Calculated properties

compound & space group & system & theory & remark & result & measured \\
\hline
PtZn7Cd & Fmm2 & - & WC & - & computed bandgap energy 0.00 eV & - \\
trigonal HfSnPtSe$_6$ & P3m1 & - & DFT (LDA) & doubtful: the gap is so narrow that the bands may be crossed or inverted & computed smallest direct gap 0.960 eV & - \\
MgLa2CoC & P4/mmm & - & PBEsol+DMFT & - & largest persistent d-electron local moment in the paramagnet 0.236 Bohr magnetons; max. d-shell μ$_{inst}$ 1.526 Bohr magnetons; mass enhancement factor 1.194 & - \\
tetragonal BeNi$_2$Si & P4/mmm & - & DFT-r2SCAN & - & single-crystal elastic constant C13 177.6 GPa; single-crystal elastic constant C33 288.8 GPa; single-crystal elastic constant C44 134.6 GPa; Poisson's ratio (Voigt–Reuss–Hill average) 0.353 & - \\
CrFePt6 & P4/mmm & +1.6% biaxial strain in the (110) plane & DFT-r2SCAN & - & unit cell dimension a 5.498 angstrom; c lattice constant 3.967 angstrom; density ρ 17.71 g/cm³; average nearest-neighbor distance 2.741 angstrom; shortest Pt nearest-neighbour distance 2.734 angstrom; longest Pt bond length in the first coordination shell 2.813 angstrom & - \\
rhombohedral Ga$_2$Al$_5$P$_7$ & R3m & [11-20] axis strained uniaxially by +2% & PBEsol+D3 & - & computed smallest direct gap 1.835 eV & - \\
tetragonal MgHfPtZn & P4$_2$/mmc & (001) biaxial strain, ε = +1.2% & r2SCAN+rVV10 & - & average volume per atom 16.9 Å³ per atom & - \\
monoclinic Ba$_2$SrMgS$_4$ & P2/m & - & DFT-r2SCAN & - & ΔH$_f$ -2.12 eV atom⁻¹ & - \\
trigonal Zn$_5$HgSe$_3$Te$_3$ & P3m1 & - & SevenNet-l3i5 (machine-learned potential) & - & Voigt–Reuss–Hill shear modulus 17.72 GPa; Young's modulus (Voigt–Reuss–Hill average) 47.15 GPa; single-crystal elastic constant C11 70.42 GPa; single-crystal elastic constant C12 38.36 GPa; single-crystal elastic constant C13 28.33 GPa; single-crystal elastic constant C33 85.92 GPa & - \\
wurtzite GaAs & - & (11-20) biaxial strain, ε = +3% & MS2 & doubtful: the gap is so narrow that the bands may be inverted & electron band mass 0.03 mₑ & unstrained GaAs (phase not stated): electron mass = 0.067 m_e (Γ minimum) \\
SO3 & P21/c & +2.25% shear strain between [001] and [010] & r2SCAN+D3(BJ) & - & onset of the high-absorption region (α ≥ 10/μm) 7.174 eV; reflectance (589 nm) 6.659 %; n at 589 nm 1.696; imaginary refractive index (589 nm) 0.000; n at 193 nm 2.011; imaginary refractive index (193 nm) 0.001 & - \\
cubic Ca$_2$ScBiO$_6$ & Fm-3m & cell parameters taken from Sr$_2$ScBiO$_6$ & HSEsol & - & computed smallest direct gap 4.013 eV & - \\
orthorhombic Ba$_2$SrY$_3$Ag$_3$Al$_3$ & Imm2 & cell parameters taken from Ba$_2$SrY$_3$Ag$_3$In$_3$ & DFT-HSE06 & - & density of states within about 0.4 eV of the Fermi energy 0.604 states/eV per atom & - \\
trigonal Cd$_5$ZnSSe$_5$ & P3m1 & (0001) biaxial strain, ε = -2% & SevenNet-0 (machine-learned potential) & - & total energy per atom referenced to zero strain 5.252 meV atom⁻¹; average of the two in-plane principal stresses (tension taken as positive) -1.474 GPa & - \\
rhombohedral InGeSb & R3m & - & DFT-r2SCAN & - & density of states within about 0.2 eV of the Fermi energy 0.341 states/eV per atom; ⟨v$_F$⟩ 7.752 10⁵ m/s & - \\
tetragonal Zn$_2$ScPd$_3$ & P4/mmm & - & DFT-r2SCAN & - & average volume per atom 15.3 Å³ per atom & - \\
triclinic C$_{30}$H$_{12}$S$_4$ & P-1 & - & SCC-DFTB+LJ (tight binding) & doubtful & electron band mass 4.51 mₑ & - \\
Ti4MnCo & Cmmm & - & MACE-MPA-0 (machine-learned potential) & - & Voigt–Reuss–Hill shear modulus 44.56 GPa; Young's modulus (Voigt–Reuss–Hill average) 121.4 GPa; Poisson's ratio (Voigt–Reuss–Hill average) 0.362; longitudinal sound velocity v$_l$ (polycrystalline) 5.901 km/s; aggregate shear-wave velocity V$_S$ 2.747 km/s; Debye characteristic temperature from elastic data 379.4 K & - \\
tetragonal Co$_2$CuAl$_4$ & I4/mmm & - & PET-OMat-S (machine-learned potential) & - & ΔH$_f$ -0.07 eV atom⁻¹ & - \\
AlB2-type NbB$_2$ & P6/mmm & - & DFT-HSE06 & - & single-crystal elastic constant C13 206.4 GPa; single-crystal elastic constant C33 465.8 GPa; single-crystal elastic constant C44 235.2 GPa; Poisson's ratio (Voigt–Reuss–Hill average) 0.214; longitudinal sound velocity v$_l$ (polycrystalline) 9.297 km/s; aggregate shear-wave velocity V$_S$ 5.606 km/s & - \\
orthorhombic K$_2$CuC$_2$O$_6$ & Fdd2 & under 3 GPa & r2SCAN+D3(BJ) & doubtful: the result may have an error that comes from the set-up or the analysis & harmonic mean of the directional hole effective masses 4.415 mₑ & - \\
Ca3MgZn3 & Imm2 & - & DFT-PBEsol & - & average volume per atom 25.1 Å³ per atom & - \\
tetragonal Co$_2$CuAl & P4/mmm & - & MACE-MPA-0 (machine-learned potential) & - & Voigt–Reuss–Hill shear modulus 68.30 GPa; Young's modulus (Voigt–Reuss–Hill average) 179.0 GPa; single-crystal elastic constant C11 204.2 GPa; single-crystal elastic constant C12 122.8 GPa; single-crystal elastic constant C13 141.8 GPa; single-crystal elastic constant C33 195.6 GPa & - \\
hexagonal VNiGe & P-6m2 & - & DFT (LDA) & - & density of states within about 0.2 eV of the Fermi energy 1.061 states/eV per atom; ⟨v$_F$⟩ 1.826 10⁵ m/s & - \\
hexagonal Zr$_2$CoAs$_2$ & P6$_3$/mmc & - & DFT-HSE06 & doubtful: it includes the strain energy of another functional's geometry & ΔH$_f$ -1.11 eV atom⁻¹ & - \\
orthorhombic Ti$_2$In$_3$ & Fdd2 & - & AM05 & doubtful: it includes the strain energy of another functional's geometry & ΔH$_f$ -0.11 eV atom⁻¹ & - \\
hexagonal AsF$_3$ & P6$_3$ & under 4 GPa & r2SCAN+D3(BJ) & - & average volume per atom 13.2 Å³ per atom & - \\
trigonal BaSr$_2$Ti$_3$O$_9$ & P-3m1 & +2.4% strain along [11-20], no Poisson relaxation & DFT-HSE06 & - & computed bandgap energy 3.14 eV & - \\
kesterite-type Cu$_2$HgSnSe$_4$ & - & - & DFT-HSE06 & - & average volume per atom 25.0 Å³ per atom & Cu2HgSnSe4 (I-42m): volume = 24.25 Å³/atom (diffraction) \\
orthorhombic Ag$_2$CuAl$_6$ & Immm & - & MS0 & - & computed bandgap energy 0.00 eV & - \\
IrSn4 & Ccce & - & DFT-PBEsol & - & computed bandgap energy 0.00 eV & IrSn4 (I41/acd): band gap = 0 eV (a metal, no gap) \\
ScTe & P63/mmc & +1.5% biaxial strain in the (10-10) plane & WC & - & average volume per atom 24.7 Å³ per atom & unstrained ScTe (P63/mmc): volume = 24.71 Å³/atom (293 K, diffraction) \\